a (101)-oriented Zr4CuAs surface [#124] (thickness t = 6.2 Å) was studied in r²SCAN+SOC, where its calculated band gap equals 0.00 eV.
Within PBEsol, BaYbLuNiO5 [Imm2] (remark: 4f levels left out) is found to have a calculated band gap of 0.00 eV.
Within PBEsol, cesium sodium iron chloride double perovskite [#225] is found to have a calculated band gap of 0.66 eV. Experiment gives it an optical gap of 2.48 eV (at 90 K, by optical absorption, on a single crystal).
Within HISS, a (010)-oriented SrHOBr surface [#12] (thickness t = 8.5 Å) is found to have a calculated band gap of 6.03 eV.
Within r²SCAN+D3(BJ), SiTeS [#5] is found to have a calculated band gap of 1.30 eV.
Within PBEsol, a (100)-oriented Mg4Ag3 surface [#139] (thickness t = 6.6 Å) is found to have a calculated band gap of 0.00 eV.
The (110) surface of AuAlS2 [P2/c] (6.3 Å film) was studied in HSE06, where its calculated band gap equals 3.52 eV.
Within HSE06, a (100)-oriented ordered Ni2Ge0.5Si0.5 surface [#31] (thickness t = 5.6 Å) is found to have a calculated band gap of 0.00 eV.
A (110)-oriented film of CaScAu4 (film thickness ~10 Å) was studied in HSE06, where its calculated band gap equals 0.00 eV.
Within HSE06, the (100) surface of PtNi6Zn2 [C2/m] (15.1 Å film) is found to have a calculated band gap of 0.00 eV.
SrCaGeS4 [#43] was studied in r²SCAN0, where its calculated band gap equals 4.23 eV.
Within HSE06, a (10-10)-oriented La4AgZn2Al surface [#166] (thickness t = 6.1 Å) is found to have a calculated band gap of 0.00 eV.